formula & space group & system & method & result & observed \\
\hline
RhCu2Ga7 & P4/mnc & compare: mixture & RPBE & RPBE equilibrium volume 16.50 Å3/atom; RPBE formation energy -0.207 eV/atom & - \\
ScAgSn₂ & P4/mmm & compare: mixture & RPBE & RPBE equilibrium volume 22.81 Å3/atom; RPBE formation energy -0.308 eV/atom & - \\
Pb2CrO5 & C2/m & compare: mixture & RPBE & RPBE equilibrium volume 18.60 Å3/atom; RPBE formation energy -1.496 eV/atom & volume = 16.03 Å³/atom (diffraction), formation enthalpy = -1172 kJ/mol (298.15 K, acid solution calorimetry) \\
CuGe₂As₃ & Cc & compare: mixture & RPBE & RPBE equilibrium volume 23.60 Å3/atom; RPBE formation energy -0.013 eV/atom & - \\
LaCo₅Ge₃ & Cmcm & compare: mixture & RPBE & RPBE equilibrium volume 15.44 Å3/atom; RPBE formation energy -0.299 eV/atom; largest magnetic moment on any atom in GGA-RPBE 1.06 μB & - \\
NiAs-type ScTe & P63/mmc & compare: elements & RPBE & RPBE equilibrium volume 26.57 Å3/atom; RPBE formation energy -1.121 eV/atom & - \\
PtSbS & P213 & compare: mixture & RPBE & RPBE equilibrium volume 21.11 Å3/atom; RPBE formation energy -0.334 eV/atom & - \\
ordered Hf₀.₈Ti₀.₂C & R3̄m & compare: mixture & RPBE & RPBE equilibrium volume 12.33 Å3/atom; RPBE formation energy -0.828 eV/atom & - \\
pseudobrookite cobalt dititanate & - & compare: mixture & RPBE & RPBE equilibrium volume 11.91 Å3/atom; RPBE formation energy -2.317 eV/atom; largest magnetic moment on any atom in GGA-RPBE 2.40 μB & - \\